crystal & symmetry & system & theory & remark & result & experiment \\
\hline
NbPdGe & P-62m & neutral antisite Ge on the Pd sublattice (GePd), 27-atom cell, from the pure elements & r2SCAN+SOC & doubtful: it includes the strain energy of another functional's geometry & defect formation energy 1.52 eV & - \\
Au2Sb & P63/mmc & (11-20) facet, 10.4 Å film & rev-vdW-DF2 & doubtful & DOS near EF (about ±0.2 eV) 0.539 states/eV per atom & - \\
GaVO4 & Cmcm & (110) surface, 4.6 Å film & CHGNet 0.3.0 (machine-learned potential) & - & surface energy per unit area 0.32 J/m2 & - \\
zircon-type PrCrO4 & - & (110) facet, 5.1 Å film & r²SCAN & - & theoretical band gap Eg 0.32 eV & - \\
Ti2RuNiSb2 & I-42d & (110) facet, 8.5 Å film & r2SCAN+rVV10 & - & electron affinity χ 4.14 eV & - \\
PbO2 & Pnma & substitutional Te impurity at the Pb site (TePb), 1 in 8 & TPSS & - & DOS near EF (about ±0.4 eV) 0.126 states/eV per atom & - \\
HfZr2 & P6/mmm & (10-10) facet, 12.9 Å film & r²SCAN & - & DOS near EF (about ±0.2 eV) 0.927 states/eV per atom & - \\
Au12Ge & Im-3 & - & HISS & - & theoretical band gap Eg 0.00 eV & - \\
Pd4CuSn & C2/m & (010) surface, 12.9 Å film & r²SCAN & - & theoretical band gap Eg 0.00 eV & - \\
Cs2RbScF6 & - & (110)-cut slab, about 13 Å thick (on the ordered crystal's own axes), with H for the outermost F & HISS+SOC & - & theoretical band gap Eg 4.53 eV & - \\
BiSbSeTe2 & R-3m & - & r2SCAN+D4 & - & theoretical band gap Eg 0.38 eV & - \\
In2Al2NAs3 & P-4m2 & - & PBEsol & - & volume per atom 22.0 Å^3/atom & - \\
Ca2LaAg2Al7 & R-3m & - & PET-OMAD-S (machine-learned potential) & - & G_VRH 34.86 GPa; E_Hill 88.82 GPa; second-order elastic constant C11 111.3 GPa; second-order elastic constant C12 43.93 GPa; second-order elastic constant C13 38.69 GPa; second-order elastic constant C33 124.5 GPa & - \\
ScPtSn & F-43m & - & PET-OMat-S (machine-learned potential) & - & volume per atom 22.2 Å^3/atom & ScPtSn (P-62c): volume 19.13 Å³/atom (diffraction) \\
MgSc2SnN4 & Pmm2 & neutral missing N atom (VN) (next to 2 Mg, 2 Sc and 1 Sn), 32-atom cell & HSE06 & - & theoretical largest spacing between adjacent energy levels near the Fermi level 2.049 eV; theoretical energy gap between occupied and unoccupied states 0.000 eV & - \\
La2TaNbO8 & P2 & substitutional Zr impurity at the La site (ZrLa) (site 1 of 2), 1 in 4 & r2SCAN+rVV10 & - & total spin moment per cell 1 μB; maximum atom-resolved spin moment 0.779 μB & - \\
Ta3B2 & P4/mbm & - & r²SCAN & - & DOS near EF (about ±0.4 eV) 0.263 states/eV per atom & - \\
Ti2CrCo & P4/mmm & neutral missing Co atom (VCo), 32-atom cell & PBEsol & - & DOS near EF (about ±0.4 eV) 1.037 states/eV per atom; electron spin polarization in an energy window around EF -0.13 %; total spin moment per cell 0.116 μB; maximum atom-resolved spin moment 0.079 μB & - \\
NbSe2 & P-6m2 & - & GFN1-xTB (tight binding) & - & DOS near EF (about ±0.4 eV) 1.065 states/eV per atom & - \\
Cd4Zn2Se5Te & P3m1 & neutral antisite Zn on the Cd sublattice (ZnCd) (site 3 of 4), 36-atom cell & HSE12s & - & theoretical largest spacing between adjacent energy levels near the Fermi level 0.994 eV; theoretical energy gap between occupied and unoccupied states 0.994 eV & - \\
In2NbVO8 & I-4 & - & PBEsol & - & total (electronic + ionic) dielectric constant 25.9 & - \\
Ti3CoZn2 & P4/mmm & (110) facet, 8.5 Å film & PBEsol & - & magnetization M 0.09 μB/atom & - \\
TaNb5As2P4 & Cm & neutral missing Nb atom (VNb) (site 3 of 5), 36-atom cell, from the pure elements & HSE06 & doubtful: it includes the strain energy of another functional's geometry & defect formation energy 5.36 eV & - \\
Sc4Rh2NiGa & R-3m & (10-10) surface, 5.2 Å film & HSE06 & doubtful: it includes the strain energy of another functional's geometry & surface energy per unit area 1.58 J/m2 & - \\
CaY8 & I4/mmm & - & LDA & doubtful: it includes the strain energy of another functional's geometry & formation energy from the elements 0.10 eV per atom & - \\
Na3LuCl6 & R-3 & (10-10) facet, 8.1 Å film & BLYP+D3 & doubtful: it includes the strain energy of another functional's geometry & surface energy per unit area 0.43 J/m2 & - \\
InGaP2 & Cm & (010) facet, 6.0 Å film & HISS & - & ionization potential (IP) 5.98 eV & - \\
TiCl2 & - & sheet & r2SCAN+D3(BJ) & - & electron affinity χ 3.32 eV & - \\
Ga6AlAsSb6 & Imm2 & neutral Al-on-Sb antisite (site 3 of 3), 28-atom cell, from the pure elements & MACE-MPA-0 (machine-learned potential) & - & defect formation energy 1.18 eV & - \\
W7Ag & Cmmm & (010) facet, 8.9 Å film & EAM (force field) & - & surface energy per unit area 2.29 J/m2 & - \\
Pd2Te3 & - & (10-10)-cut slab, about 11 Å thick, with Se for the outermost Te & HSE06 & - & electron work function 5.29 eV & - \\
Ni2CuAl2 & P3m1 & (11-20) facet, 4.0 Å film & vdW-DF2 & doubtful & DOS near EF (about ±0.2 eV) 0.591 states/eV per atom & - \\